SnPtTe<sub>4</sub>, sheet, +3.6% biaxial strain in its plane by PBEsol → valence band maximum below the vacuum level 4.98 eV
orthorhombic tin(II) bromide (space group Pnma, No. 62), -3.6% biaxial strain in the (001) plane by rev-vdW-DF2 → cell parameter a 8.162 angstrom, lattice parameter b 4.048 angstrom, c 11.00 angstrom, density 5.090 g/cc, mean nearest-neighbour (NN) spacing 2.885 angstrom, min. Br–1NN distance 2.861 angstrom [experimental value: SnBr2 (Pnma): a = 8.394, b = 4.237, c = 10.525 Å (X-ray powder diffraction, on the paper's own axes); unstrained SnBr2 (Pnma): density = 4.923 g/cm³]
ferrite (iron), at 2 GPa by RPBE → DOS within ~0.2 eV of E<sub>F</sub> 0.978 states/eV per atom, average electron speed at the Fermi level 3.844 10⁵ m/s, spin polarization around the Fermi energy 42.54 %, maximum local spin moment 2.238 Bohr magnetons, free-carrier plasma energy averaged over all directions 6.553 eV, orientationally averaged ρλ figure of merit 5.598 10⁻¹⁶ Ω m² [experimental value: Fe (Im-3m) at ambient pressure: ordered moment = 2.2 μB (for Fe, polarized neutron diffraction), plasma energy = 4.09 eV (by Drude fit to optical constants)]
trigonal TiSnSe<sub>4</sub> (space group P3m1, No. 156), P3m1 order with 50% unlike pairs by LDA (remark: doubtful: it includes the strain energy of another functional's geometry) → configurational energy relative to the ordered P3m1 structure containing 0% unlike pairs 22.15 meV/atom
Ge3Si3N8 (space group R3), -0.5% biaxial strain in the (0001) plane by PBE (remark: doubtful) → orientationally averaged effective hole mass (harmonic average) 1.371 m₀
monoclinic W<sub>2</sub>SnMoSe<sub>4</sub>Te<sub>4</sub> (space group Cm, No. 8) by PBE → computed E<sub>g</sub> 0.00 eV
tetragonal TiYAl<sub>2</sub>O<sub>6</sub> (space group P4/mmm, No. 123), at 20 GPa by PBE → volume per atom 9.1 A^3/atom
Fe2NiPtB4 (space group Pm, no. 6), -1% biaxial strain parallel to (001) by PBEsol → cell parameter a 3.933 angstrom, lattice parameter b 3.081 angstrom, c 5.527 angstrom, density 10.13 g/cc, mean nearest-neighbour (NN) spacing 1.961 angstrom, min. B–1NN distance 1.819 angstrom
monoclinic ScGa<sub>3</sub>O<sub>6</sub> (space group Cm, No. 8) by PW91 → formation energy per atom -2.30 eV per atom
hexagonal NaNbSe<sub>2</sub> (space group P6<sub>3</sub>/mmc, No. 194) by vdW-DF-cx → orientationally averaged effective hole mass (harmonic average) 0.797 m₀
B5N2P3 (space group Imm2), +3% biaxial strain in the (010) plane, other dimensions held by HSE06@PBE → computed E<sub>g</sub> 1.61 eV
rhombohedral BeZnS<sub>2</sub> (space group R3m, No. 160), +3% biaxial strain in the (0001) plane, other dimensions held by LDA → computed min. direct gap 2.904 eV
tetragonal strontium magnesium tungstate (space group P4/mcc, No. 124) by r2SCAN (remark: doubtful) → m<sub>e</sub>* 1.36 m₀
monoclinic SnGeSiN<sub>4</sub> (space group Cm, No. 8), +0.5% biaxial strain in the (001) plane by PBEsol → m<sub>e</sub>* 0.27 m₀
MnCl2 (space group P42/nmc) by LDA (remark: not the ground state) → net magnetization 1.67 μB/atom
tetragonal strontium peroxide (space group I4/mmm, No. 139) by HSE06@PBE → computed E<sub>g</sub> 4.88 eV
monoclinic ordered Ga<sub>0.5</sub>Al<sub>0.5</sub>As (space group Cm, No. 8), Cm order by PBE → density 4.329 g/cc, mean nearest-neighbour (NN) spacing 2.483 angstrom, cell parameter a 21.08 angstrom, lattice parameter b 4.061 angstrom, c 7.028 angstrom, lattice parameter β (conventional cell) 109.4 °
TiSnS<sub>4</sub>, sheet, +1% biaxial strain in its plane by PBEsol (remark: doubtful: the gap is so narrow that the bands may be crossed or inverted) → computed E<sub>g</sub> 0.05 eV
orthorhombic ZrVSi<sub>2</sub> (space group Pmn2<sub>1</sub>, No. 31) by PBE (remark: doubtful: it includes the strain energy of another functional's geometry) → formation energy per atom -0.62 eV per atom
Sc5N4P (space group R-3m) by r2SCAN → DOS within ~0.2 eV of E<sub>F</sub> 0.151 states/eV per atom
orthorhombic Mg<sub>3</sub>PAs (space group Pmm2, No. 25) by r2SCAN+D3(BJ) (remark: doubtful) → orientationally averaged effective hole mass (harmonic average) 0.418 m₀
orthorhombic TlPbCl<sub>2</sub>Br (space group Pmma, No. 51), at 3 GPa by LDA → volume per atom 29.3 A^3/atom
cubic cadmium aluminate (space group Fd-3m, No. 227), on the lattice of CdGa2O4 by PBEsol → computed min. direct gap 2.293 eV
trigonal magnesium tin nitride (space group P3m1, No. 156) by PET-OMat-S (machine-learned potential) → Hill-averaged shear modulus G<sub>H</sub> 59.41 GPa, Young's modulus E in the Hill approximation 151.3 GPa, elastic stiffness coefficient c<sub>11</sub> 208.0 GPa, elastic stiffness coefficient c<sub>12</sub> 81.33 GPa, elastic stiffness coefficient c<sub>13</sub> 58.09 GPa, elastic stiffness coefficient c<sub>33</sub> 193.7 GPa